Q: What does r2SCAN0 give for η-TiNi3 (P63/mmc)?
A: The bulk modulus B is 230 GPa.

Experimentally, S3SnZr (Pnma) has a = 9.188, b = 3.717, c = 13.839 Å (295 K, diffraction, on the paper's own axes).
Task: estimate the SCAN result for S₃SnZr (Pnma).
Answer: lattice parameter a 9.404 Å, lattice parameter b 3.741 Å and c-axis length 13.997 Å

Measurements on ZnSeO3 (β) find a formation enthalpy of -652.7 kJ/mol (single crystal, 298.15 K, solution calorimetry).
Q: What does optB88-vdW give for zinc selenite (Pbca)?
A: The ΔH_f is -1.21 eV per atom.

Experimentally, CsH2PO4 (P21/m) has a formation enthalpy of -374 kcal/mol (298 K).
Task: estimate the r2SCAN+D3 result for CsH2PO4 (P21/m).
Answer: ΔH_f -1.99 eV per atom

Measurements on MnCr2S4 (Fd-3m) find a saturation moment per atom of 0.181 μB (spinel, 4.2 K, at 10 kOe).
Task: estimate the DFT-LDA result for spinel manganese thiochromite.
Answer: total magnetic moment per atom 0.14 μ_B/atom

Task: estimate the LAK result for dhcp lanthanum metal (remark: in its own antiferromagnetic order).
Answer: total magnetic moment per atom 0.00 μ_B/atom

When MnMoO4 (C2/m) is measured, a = 10.469, b = 9.516, c = 7.143 Å (single crystal, single-crystal X-ray diffraction, on the paper's own axes).
Task: estimate the DFT (r2SCAN) result for alpha-MnMoO4 (C2/m).
Answer: lattice parameter a 10.476 Å, lattice parameter b 9.475 Å, c-axis length 7.140 Å and β 106.68 °

Task: estimate the B3LYP result for CaTaO2N (Pmc21).
Answer: lattice parameter a 7.843 Å, lattice parameter b 5.604 Å and c-axis length 5.730 Å